Calculated properties

DFT (r2SCAN) gives RuMo2VCN (space group Imm2, orthorhombic) (remark: doubtful: the cells may differ in a second way, such as a distortion that only some of them made, so their differences needn't come from the stated change) a N(E) within ~0.4 eV of EF of 0.564 states/eV per atom and a ΔE_mix vs. Imm2 Mo3RuCN and Imm2 V3RuCN of 0.524 meV atom⁻¹.
hybrid DFT (HSE06) predicts that a neutral titanium-on-lithium antisite defect (Ti_Li) in Ti3LiO6 (space group R3, rhombohedral) (simulation box of 40 atoms) (remark: doubtful) has a cell spin magnetic moment of 1 Bohr magnetons and a largest local magnetic moment (spin contribution) of 0.695 Bohr magnetons.
Measurements on bulk Pb0.8Sn0.2S (alloy, Pnma) find a band gap of 1.22 eV (295 K, diffuse reflectance). HISS+SOC predicts that a (100) slab of SnPb4S5 (space group I4/m, tetragonal) (d_slab = 9.3 Å) (remark: doubtful: the cells may differ in a second way, such as a distortion that only some of them made, so their differences needn't come from the stated change) has a theoretical electronic band gap of 1.5 eV.
DFT (r2SCAN) predicts that a (100) slab of CuHfSi2 (space group P4/nmm, tetragonal) (d_slab = 9.1 Å) has a surface energy per unit area of 2.1 J m-2.
DFT-PBEsol predicts that Ir substituting for Pt (site 4 of 4) in Fe3Pt5 (space group P2/m) (1 in 20) has a N(E) within ~0.4 eV of EF of 0.896 states/eV per atom, a spin polarisation of the electronic states near the Fermi level of -3.21 %, a cell spin magnetic moment of 0.325 Bohr magnetons and a largest local magnetic moment (spin contribution) of 3.097 Bohr magnetons.
hybrid DFT (HSE06) predicts that a (001) slab of ZnZr2Mg2 (space group I4/mmm, tetragonal) (d_slab = 10.3 Å) has an electron work function of 2.8 eV.
hybrid DFT (HSE06) gives a (101) film of ZrRh5Al4 (about 9 Å thick (on the ordered crystal's own axes), with In for the outermost Al) a N(E) within ~0.2 eV of EF of 0.342 states/eV per atom.
DFT (r2SCAN) gives Zn2Ni3Hf (space group P-3m1, trigonal) a formation energy per atom of -0.3 eV/atom.
HSE12 predicts that neutral interstitial boron (B_i) in Hf4NO (space group P-1, triclinic) (simulation box of 36 atoms) has a N(E) within ~0.4 eV of EF of 0.292 states/eV per atom.
DFT (r2SCAN) predicts that a (11-20) slab of CaSrSi4 (space group P-3m1, trigonal) (d_slab = 3.9 Å) has an average nearest-neighbor distance of 2.606 Å, a distance between the top and bottom atomic planes of the slab of 2.202 Å and a shortest nearest-neighbor distance of 2.310 Å.
r2SCAN+rVV10 predicts that Sn4Pt2Rh (space group C2/m, monoclinic) has a N(E) within ~0.4 eV of EF of 0.341 states/eV per atom.
LDA+SOC predicts that Np4As3P (space group Im-3m, cubic) has a theoretical electronic band gap of 0.0 eV.